DFT results

At the PBE+D3(BJ) level, VSnS₄ [P3m1, No. 156] shows a volume per atom of 19.8 A^3/atom.

At the MACE-MPA-0 (machine-learned potential) level, Ag2SnTe3 [Cc] shows a volume per atom of 34.4 A^3/atom.

According to r²SCAN, zirconium oxide (ZrO₂) [Pbcn, No. 60] has a volume per atom of 12.5 A^3/atom. In experiments on ZrO2 (P21/c), the volume is 11.88 Å³/atom (diffraction).

At the r²SCAN level, Al₃As₂P [P3m1, No. 156] shows a volume per atom of 22.0 A^3/atom.